Calculations on In2AlAs3 in C2 with hybrid DFT (HSE06) yield a calculated widest gap near the Fermi level of 1.143 eV and a calculated gap between filled and empty levels of 1.143 eV. Calculations on the Sn_Sb defect in rhombohedral Rb3SbF6 in No. 146 (1-in-4 replacement) with RS-DDH (remark: doubtful) yield a calculated widest gap near the Fermi level of 3.673 eV. Calculations on the neutral V_O defect (site 3 of 9) in monoclinic alumina (Al2O3) in No. 6 (30-site supercell) with hybrid DFT (HSE06) yield a calculated widest gap near the Fermi level of 4.050 eV and a calculated gap between filled and empty levels of 4.050 eV. In the lab, undoped Al2O3 (α, R-3c) shows a band gap of 8.8 eV (direct). With r2SCAN0, we obtain for the neutral V_Se defect (site 3 of 3) in orthorhombic SnPb3SSe3 in No. 25 (32-site supercell) a calculated widest gap near the Fermi level of 1.154 eV and a calculated gap between filled and empty levels of 1.154 eV. With hybrid DFT (HSE06), we obtain for the Zn_Ag defect (site 1 of 3) in orthorhombic SnAg2Te3 in No. 43 (1-in-8 replacement) a calculated widest gap near the Fermi level of 0.514 eV and a calculated gap between filled and empty levels of 0.000 eV. In the lab, undoped SnAg2Te3 (phase not stated) shows a band gap of 0.08 eV (electrical). With hybrid DFT (HSE06), we obtain for Se substituting for S (next to 1 S) in BaPd2S4 in P21/m (1 in 32) a calculated widest gap near the Fermi level of 1.821 eV and a calculated gap between filled and empty levels of 1.821 eV. With DFT (r2SCAN), we obtain for triclinic ordered BaSe1.5S0.5 in No. 1 a calculated widest gap near the Fermi level of 1.159 eV and a calculated gap between filled and empty levels of 1.159 eV. Calculations on a neutral Zn vacancy (site 2 of 2) in Mg2Zn3S5 in Imm2 (30-atom cell) with DFT (PBEsol) (remark: doubtful: the moment doesn't fit the electron count, so bands are partly filled on this k-mesh) yield a calculated widest gap near the Fermi level of 2.308 eV and a calculated gap between filled and empty levels of 0.000 eV. With N12-SX, we obtain for stannite Cu2CdSnS4 in I-42m (remark: doubtful) a calculated widest gap near the Fermi level of 1.112 eV. As measured, Cu2CdSnS4 (I-42m) has a band gap of 1.38 eV. Calculations on orthorhombic La2SrO4 in No. 63 with DD-r2SCANH yield a calculated widest gap near the Fermi level of 4.915 eV and a calculated gap between filled and empty levels of 4.915 eV. With hybrid DFT (HSE06), we obtain for the Pb_Na defect (site 1 of 2) in rhombohedral Na2KSbCl6 in No. 146 (1-in-8 replacement) a calculated widest gap near the Fermi level of 3.663 eV, a calculated gap between filled and empty levels of 0.498 eV, a net spin moment of the cell of 1 μB and a largest spin moment on one atom of 0.172 μB. Calculations on a neutral Cd-on-Te antisite (next to 2 Cd and 4 Pb) in PbCdSTe in Pmm2 (32-atom cell) with HISS+SOC yield a calculated widest gap near the Fermi level of 0.473 eV and a calculated gap between filled and empty levels of 0.473 eV. With OFR2, we obtain for Cl substituting for I in RbSr2O6I in R-3 (1 in 4) a calculated widest gap near the Fermi level of 2.059 eV and a calculated gap between filled and empty levels of 2.059 eV. With DSH, we obtain for SiBi4Te7 in P-3m1 a calculated widest gap near the Fermi level of 0.798 eV and a calculated gap between filled and empty levels of 0.798 eV. With hybrid DFT (HSE06), we obtain for the Ge_Al defect in cubic AlTlFr2F6 in No. 225 (doped with 14.3% germanium) a calculated widest gap near the Fermi level of 3.591 eV, a calculated gap between filled and empty levels of 1.480 eV, a net spin moment of the cell of 1 μB and a largest spin moment on one atom of 0.294 μB. With hybrid DFT (HSE06), we obtain for the neutral V_Pb defect in monoclinic HfPbTl2Se4 in No. 15 (32-site supercell) a calculated widest gap near the Fermi level of 1.071 eV and a calculated gap between filled and empty levels of 0.000 eV. Calculations on the neutral V_H defect (6-fold site) in tetragonal PtRb3H5 in No. 127 (36-site supercell) with DFT (PBEsol) yield a calculated widest gap near the Fermi level of 2.111 eV and a calculated gap between filled and empty levels of 0.158 eV. Calculations on the Sc_La defect in monoclinic TaLaBa2O6 in No. 12 (1-in-4 replacement) with RS-DDH yield a calculated widest gap near the Fermi level of 5.463 eV and a calculated gap between filled and empty levels of 5.463 eV. Calculations on a substitutional vanadium impurity at the Ta site (site 2 of 2) in calciotantite (Ta4CaO11) (1-in-8 replacement) with DFT (PBEsol) yield a calculated widest gap near the Fermi level of 2.115 eV and a calculated gap between filled and empty levels of 2.115 eV. When undoped Ta4CaO11 (P6322) is measured, the band gap is 4.4 eV (powder). Calculations on K2B2ZrO6 in R-3m with DFT (PBEsol) yield a calculated widest gap near the Fermi level of 3.550 eV and a calculated gap between filled and empty levels of 3.550 eV. With hybrid DFT (HSE06), we obtain for the neutral Ga_Sb defect in orthorhombic AlGa3P3Sb in No. 25 (32-site supercell) a calculated widest gap near the Fermi level of 0.506 eV, a calculated gap between filled and empty levels of 0.000 eV and a largest spin moment on one atom of 0.000 μB. With hybrid DFT (HSE06), we obtain for a neutral N vacancy (next to 1 Al and 5 Sc) in Sc4In3AlN8 in Pm (32-atom cell) a calculated widest gap near the Fermi level of 1.192 eV and a calculated gap between filled and empty levels of 0.000 eV. With DD-r2SCANH, we obtain for orthorhombic Zn6MgO7 in No. 44 a calculated widest gap near the Fermi level of 3.628 eV and a calculated gap between filled and empty levels of 3.628 eV. With evGW0@r2SCAN, we obtain for scheelite-type strontium molybdate a calculated widest gap near the Fermi level of 6.338 eV and a calculated gap between filled and empty levels of 6.338 eV. Calculations on the neutral V_Bi defect in rhombohedral InBiF6 in No. 148 (32-site supercell) with DFT-LDA yield a calculated widest gap near the Fermi level of 3.546 eV and a calculated gap between filled and empty levels of 0.000 eV. Calculations on the Sb_Si defect in orthorhombic zinc metasilicate (ZnSiO3) in No. 72 (1-in-8 replacement) with hybrid DFT (HSE06) yield a calculated widest gap near the Fermi level of 2.036 eV, a calculated gap between filled and empty levels of 1.963 eV, a net spin moment of the cell of 1 μB and a largest spin moment on one atom of 0.199 μB. Calculations on a neutral S vacancy in BeZn3S4 in P-43m (32-atom cell) with hybrid DFT (HSE06) yield a calculated widest gap near the Fermi level of 3.595 eV and a calculated gap between filled and empty levels of 3.595 eV. Calculations on the Au_Hg defect (site 1 of 2) in monoclinic ZrHg3S2Cl6 in No. 14 (1-in-6 replacement) with DFT-LDA yield a calculated widest gap near the Fermi level of 1.763 eV and a calculated gap between filled and empty levels of 0.000 eV. Calculations on the As_Se defect (site 2 of 3) in monoclinic CdMg2Se3 in No. 9 (1-in-18 replacement) with hybrid DFT (HSE06) yield a calculated widest gap near the Fermi level of 1.313 eV, a calculated gap between filled and empty levels of 1.047 eV, a net spin moment of the cell of 1 μB and a largest spin moment on one atom of 0.332 μB. Calculations on the Ti_Sn defect in chalcopyrite cadmium tin phosphide (1-in-8 replacement) with HSEsol+SOC yield a calculated widest gap near the Fermi level of 1.478 eV and a calculated gap between filled and empty levels of 1.478 eV. Experiment gives undoped CdSnP2 (chalcopyrite, I-42d) a band gap of 1.17 eV. With BEEF-vdW, we obtain for the neutral S_Se defect (site 3 of 3) in monoclinic In8Te3Se3S2 in No. 6 (32-site supercell) a calculated widest gap near the Fermi level of 0.491 eV and a calculated gap between filled and empty levels of 0.491 eV. With DFT (r2SCAN), we obtain for the Ga_Zn defect (site 1 of 2) in orthorhombic ordered Mg0.5Zn0.5O in No. 51 (1-in-8 replacement) a calculated widest gap near the Fermi level of 2.897 eV and a calculated gap between filled and empty levels of 0.000 eV. In experiments on Mg0.5Zn0.5O (alloy), the band gap is 4.5 eV (film, metastable solid solution).